Calculated properties

compound, symmetry, case, observed, theory, remark, result
rhombohedral AlGa2InAs4, "R3m, #160", -, -, HSE06, -, calculated bandgap energy 0.9 eV
cubic Zn3MgS4, "P-43m, #215", -4.5% biaxial strain in the (001) plane, "Zn0.75Mg0.25S (alloy, P63mc): band gap 3.95 eV (film, 300 K, optical transmission)", GW (G0W0@r²SCAN), -, calculated minimum direct energy gap 3.932 eV
monoclinic Cu2MgSiS3Se, "Cm, #8", -, -, HISS+SOC, -, calculated bandgap energy 3.3 eV
Ti3TeSe5, P31m, -, -, RPA@r²SCAN, -, E_form -1.1 eV per atom
B2 MgAu, -, +1.5% biaxial strain in the (001) plane, -, HSE12+SOC, -, calculated bandgap energy 0.0 eV
Te2SeSO8, Cm, +2% biaxial strain in the (010) plane, -, HSE06, -, calculated minimum direct energy gap 4.437 eV
monoclinic CuYLa2O6, "P2/m, #10", -, -, r²SCAN, doubtful: the cell and its end members may not have kept one structure, alloy formation enthalpy from the P2/m parent compounds La3CuO6 and Y3CuO6 37.44 meV atom⁻¹
tetragonal AlGa2Ir3, "P4/mmm, #123", -, -, r²SCAN-L, -, cell volume per atom 14 Å³ per atom
VGeO4, I-4, -1% uniaxial strain along [001], -, PET-OMat-S (machine-learned potential), -, minimum optical phonon frequency ω_min at the Γ point (imaginary modes negative) 119.1 cm-1
tetragonal RuNbVTa, "P4mm, #99", -, -, HSE06, without LO-TO splitting, maximum zone-center phonon frequency (no LO-TO splitting) 294 cm-1
rhombohedral NiBa3O4, "R-3c, #167", -1.2% uniaxial strain along [11-20], -, HSEsol, -, cell volume per atom 18 Å³ per atom
rhombohedral Pt2SnSe6, "R-3, #148", -, -, MS-PBEl, doubtful: it includes the strain energy of another functional's geometry, E_form -0.4 eV per atom
monoclinic AuAgBaF6, "C2, #5", +4.5% shear strain between [001] and [010], -, vdW-DF-C09, doubtful: the gap is so narrow that the bands may be crossed or inverted, calculated minimum direct energy gap 0.289 eV
trigonal ZrAgKF6, "P312, #149", -, -, PET-MAD-S 1.6 (machine-learned potential), -, single-crystal elastic constant C44 12.39 GPa; ν_VRH 0.347; longitudinal wave speed c_L in a polycrystal 3.093 km s⁻¹; transverse wave speed c_T in a polycrystalline solid 1.496 km s⁻¹; θ_D^el 189.5 K
half-Heusler CdLiSb, -, -, -, r²SCAN, -, cell volume per atom 25 Å³ per atom
ThTlInF6, P-6, -, -, rSCAN, doubtful: it includes the strain energy of another functional's geometry, alloy formation enthalpy from the P-62m parent compounds ThTl2F6 and ThIn2F6 -0.357 meV atom⁻¹
rhombohedral CdCN2, "R-3m, #166", -1.5% uniaxial strain along [11-20], -, PBEsol, -, "elastic strain energy 0.757 meV atom⁻¹; uniaxial stress (+ tensile, − compressive) -1.248 GPa"
Ca2AgAl7, P4mm, -, -, LDA, -, E_form -0.3 eV per atom
rhombohedral PbIn2BaO6, "R-3, #148", -, -, r²SCAN+rVV10, doubtful, hole effective mass (harmonic mean over directions) 2.050 mₑ
orthorhombic AlGaCa2, "Cmcm, #63", -, -, r²SCAN, -, lattice constant a 9.254 Å; unit-cell edge length b 7.665 Å; cell length c 5.541 Å; crystallographic density D_x 2.989 g/cm3; mean nearest-neighbour distance 2.921 Å
CaF2-type CoSi2, -, -, -, LDA, -, DOS near E_F (about ±0.2 eV) 0.335 states/eV per atom; average electron speed at the Fermi level 7.648 10⁵ m/s
rhombohedral Zn2Hg2MgS5, "R3m, #160", -, -, PET-MAD-S 1.6 (machine-learned potential), -, single-crystal elastic constant C44 17.12 GPa; ν_VRH 0.358; longitudinal wave speed c_L in a polycrystal 4.097 km s⁻¹; transverse wave speed c_T in a polycrystalline solid 1.924 km s⁻¹; θ_D^el 227.7 K
rhombohedral TaLaBa2O6, "R-3, #148", +0.8% uniaxial strain along [1-100], -, PBEsol, doubtful: a reported test of magnetic order or of stability may not show what is said of it, elastic strain energy -0.802 meV atom⁻¹
orthorhombic In2AlPd9, "Immm, #71", +1.6% biaxial strain in the (001) plane, -, PET-MAD-S 1.6 (machine-learned potential), -, minimum optical phonon frequency ω_min at the Γ point (imaginary modes negative) 61.90 cm-1